Computed values

Crystal	Symmetry	System	lab value	Method	Remark	Ionization potential [eV]
(11-20)-oriented MgZn2S3 surface	R3m, rhombohedral	7.7 Å slab	-	DFT (PBE)	-	6.22
α-MgCl2	R-3m	sheet, 1 layer	-	PBEsol+D3	-	8.55
(11-20)-oriented alpha-AlH3 surface	-	4.4 Å slab	-	DFT (r2SCAN)	-	6.77
zinc-blende GaP	F-43m	(110) surface, 9.6 Å film	ionisation energy = 5.95 eV ((110) face)	HSE06@PBE	-	5.75
(11-20)-oriented ordered K0.5Na0.5F surface	R-3m, rhombohedral	8.7 Å slab	-	DFT (PBE)	-	5.80
rutile TiO2	P42/mnm	(100) surface, 11.5 Å film	TiO2 (P42/mnm): ionisation energy = 7.36 eV (single crystal, (001) face, photoelectron spectroscopy)	DFT (PBE)	-	7.63
YAlO3	-	film, in (11-20) orientation,, ~11 Å thick, indexed on the ordered crystal's axes, outermost O replaced by S	-	DFT (PBE)	-	7.39
SnPt2Se6	C2/m, monoclinic	atomically thin sheet, layer number N = 1	-	DFT (PBE)	-	5.39
(11-20)-oriented ordered In0.5Ga0.5P surface	P3m1, trigonal	6.0 Å slab	-	DFT (r2SCAN)	-	5.74
diamond-cubic Ge	Fd-3m	(001) surface, 14.4 Å film, hydrogen-capped	-	DFT (PBEsol)	-	4.52
ordered GaTe0.5Se0.5	P63mc, hexagonal	atomically thin sheet, 2-layer-thick film	-	PBE+D3(BJ)	doubtful	5.50
(11-20)-oriented BP surface	R-3m, rhombohedral	6.4 Å slab	-	DFT (PBEsol)	-	5.26
(11-20)-oriented ordered KBeAs0.5P0.5 surface	P-6m2, hexagonal	7.6 Å slab	-	DFT (PBEsol)	-	3.77
GaTaO4	I41/amd	(110) surface, 9.1 Å film	-	optB88-vdW	-	7.75
Pb3Br4Cl2	-	atomically thin sheet	-	DFT (PBEsol)	-	7.25
MnBi2Te4	R-3m, rhombohedral	atomically thin sheet, 2-layer-thick film	-	DFT (LDA)	-	4.77
ordered In0.5Ga0.5Se	P63mc, hexagonal	atomically thin sheet, layer number N = 1	-	r2SCAN+D4	doubtful	6.30
chalcopyrite CuInS2	I-42d	(110) surface, 9.9 Å film	CuInS2 (I-42d): ionisation energy = 5.05 eV	PBEsol+U	-	5.51
Mg2SSe	P3m1	(11-20) surface, 4.1 Å film	-	PBE+D3(BJ)	-	6.22
Ta3N5	-	(001) film, about 10 Å thick, with Sb for the outermost Ta	-	DFT (r2SCAN)	-	5.20
(11-20)-oriented PbSnSe2 surface	R-3m, rhombohedral	8.5 Å slab	-	DFT (PBE)	-	4.50
(100)-oriented Ga2AlP3 surface	I-4m2, tetragonal	7.7 Å slab	-	DFT (PBEsol)	-	5.50
(010)-oriented ordered Sc0.75Al0.25N surface	C2/m, monoclinic	4.6 Å slab	-	DFT (PBEsol)	-	3.63
(11-20)-oriented CuPt-ordered Ga0.5Al0.5As surface	-	10.0 Å slab	-	PBE+D3(BJ)	-	5.12
monteponite (CdO)	-	(110) slab, 11.7 Å slab	-	hybrid DFT (HSE06)	-	5.55
alpha-PbO	P4/nmm, tetragonal	atomically thin sheet, 2-layer-thick film	-	vdW-DF-C09	-	4.16
(11-20)-oriented ordered Sc0.5Ga0.5N surface	P3m1, trigonal	5.1 Å slab	-	DFT (PBE)	-	4.40
InAlAsSb	R3m	(11-20) surface, 4.3 Å film	-	DFT (PBEsol)	-	5.17
(001)-oriented tetragonal scheelite BiVO4 surface	-	8.7 Å slab	-	DFT (PBEsol)	-	7.15
(100)-oriented AlPS4 surface	I-4, tetragonal	8.3 Å slab	-	DFT (r2SCAN)	-	6.72
(010)-oriented InAl2AsSb2 surface	Cm, monoclinic	6.6 Å slab	-	DFT (PBE)	-	4.88
GeSi3	C2/m	(100) surface, 6.3 Å film, hydrogen-capped	-	DFT (PBEsol)	-	4.80